{"compound": "triclinic thallium antimony disulfide", "method": "r²SCAN+rVV10", "remark": "without LO-TO splitting", "highest optical phonon frequency at Γ [cm^-1]": 336}
{"compound": "cadmium diphosphate", "space_group": "P-1, #2", "method": "DFT (r2SCAN)", "remark": "without LO-TO splitting", "highest optical phonon frequency at Γ [cm^-1]": 1146}
{"compound": "InO2H", "space_group": "Pnnm, #58", "method": "DFT (r2SCAN)", "remark": "has imaginary modes; without LO-TO splitting", "highest optical phonon frequency at Γ [cm^-1]": 1486}
{"compound": "BaGa2GeO6", "space_group": "C2/c, #15", "method": "DFT (r2SCAN)", "remark": "has imaginary modes; without LO-TO splitting", "highest optical phonon frequency at Γ [cm^-1]": 896}
{"compound": "CuV5O12", "space_group": "C2, #5", "method": "PBEsol+U", "remark": "without LO-TO splitting", "highest optical phonon frequency at Γ [cm^-1]": 921}
{"compound": "δ-zinc dicyanoaurate(I)", "method": "DFT (r2SCAN)", "remark": "without LO-TO splitting", "highest optical phonon frequency at Γ [cm^-1]": 2264}
{"compound": "ordered GaSb0.75As0.25", "space_group": "P-43m, #215", "method": "r²SCAN+rVV10", "remark": "without LO-TO splitting", "highest optical phonon frequency at Γ [cm^-1]": 237}
{"compound": "alpha-gallium(III) nitride", "lab value": "highest zone-centre phonon = 692 cm⁻¹ (300 K, inelastic x-ray scattering)", "method": "DFT (r2SCAN)", "remark": "without LO-TO splitting", "highest optical phonon frequency at Γ [cm^-1]": 696}